[BEEF-vdW] AlAsIn2P2 (space group No. 139): volume = 20.6 Å³/atom
[DFT (PBEsol)] Rh3IrAl4 (space group P4/mmm): volume = 13.2 Å³/atom
[MACE-MPA-0 (machine-learned potential)] BaPtTeS6 (space group P312): volume = 27.6 Å³/atom
[r²SCAN+rVV10] lead sesquioxide (space group No. 148): volume = 16.8 Å³/atom; vs lab value: Pb2O3 (P21/c): volume 15.28 Å³/atom (diffraction)
[PET-MAD-S 1.6 (machine-learned potential)] B2 iron monosilicide, (111) biaxial strain, ε = +1%: volume = 10.2 Å³/atom
[DFT (r2SCAN)] InYSe2 (space group Cccm): volume = 26.3 Å³/atom
[hybrid DFT (HSE06)] K2CaI4 (space group I4/mmm): volume = 48.3 Å³/atom
[vdW-DF3-opt1] chromium diarsenide (space group No. 187): volume = 17.1 Å³/atom